| Formula | Space group | Case | experiment | Theory | Remark | Result |
|---|---|---|---|---|---|---|
| Eu2CrMnSb4 | Imm2 | - | - | PET-OMat-S (machine-learned potential) | - | polycrystalline shear modulus in the Voigt-Reuss-Hill approximation 28.05 GPa; modulus of elasticity (Hill average) 59.64 GPa; Poisson's ratio νH in the Hill approximation 0.063; speed of sound (longitudinal, polycrystalline) 2.914 km/s; shear sound speed (polycrystalline) 1.990 km/s; Debye temperature from elastic wave velocities 217.1 K |
| Ti | Im-3m | at 1.5 GPa | Ti (Im-3m) at ambient pressure: volume = 17.68 Å³/atom (298 K, diffraction) | DFT-PBE | - | mean atomic volume 16.9 A^3/atom |
| MgHf2Ti | Pmm2 | - | - | DFT-PBEsol | - | mean atomic volume 20.1 A^3/atom |
| NbP | I41md | - | - | DFT-PBEsol | - | mean atomic volume 15.5 A^3/atom |
| ordered NiGe0.25Si0.75 | Pm | (001)-plane biaxial strain: +3% | - | DFT-r2SCAN | - | N(E) within ~0.2 eV of EF 0.263 states/eV per atom |
| CaB6 | Pm-3m | - | bulk modulus = 170 GPa (powder, synchrotron XRD in a diamond anvil cell at room temperature) | DFT-PBE | - | bulk modulus B0 149 GPa |
| BN | P63/mmc | started as NiAs type | - | DFT (LDA) | doubtful: it includes the strain energy of another functional's geometry | E − EWZ 1724 meV atom⁻¹ |
| TlGaS2 | - | sheet | - | PBEsol+D3(BJ) | doubtful | ionization energy 5.79 eV |
| SnMoSe2S2 | P-6m2 | - | - | DFT-r2SCAN | - | Fermi-level density of states 0.293 states/eV per atom |
| InAl2N2As | Imm2 | - | - | DFT-PBEsol | - | density 4.934 g/cm³; ⟨dNN⟩ 2.051 Å; unit-cell parameter a 3.373 Å; b 3.619 Å; c 14.99 Å; mean bond length between the N site and its 4 nearest neighbours 2.015 Å |
| ordered In0.2Ga0.8P | I-4 | - | - | DFT (LDA) | - | electron effective mass 0.09 mₑ |
| Y2Ni2O3S3 | P-4m2 | - | - | CHGNet 0.3.0 (machine-learned potential) | - | lowest ω_opt(Γ) (< 0 if imaginary) -86.92 1/cm |
| Ru3Nb3CN5 | P4mm | - | - | PET-OMat-S (machine-learned potential) | - | mean atomic volume 10.5 A^3/atom |
| rock-salt TiN | Fm-3m | +2.4% biaxial strain in the (001) plane | - | SevenNet-l3i5 (machine-learned potential) | - | lowest ω_opt(Γ) (< 0 if imaginary) 416.9 1/cm |
| GeSiCSn | Cm | (100)-plane biaxial strain: +0.75% | - | DFT (LDA) | - | mean atomic volume 18.6 A^3/atom |
| Ag6InSn | P4/mmm | (001)-plane biaxial strain: +3%, cell clamped out of plane | - | DFT (LDA) | - | ⟨dNN⟩ 2.948 Å; shortest Sn–X distance (X in the first shell) 2.973 Å; d_max from Sn to its first coordination shell 2.980 Å |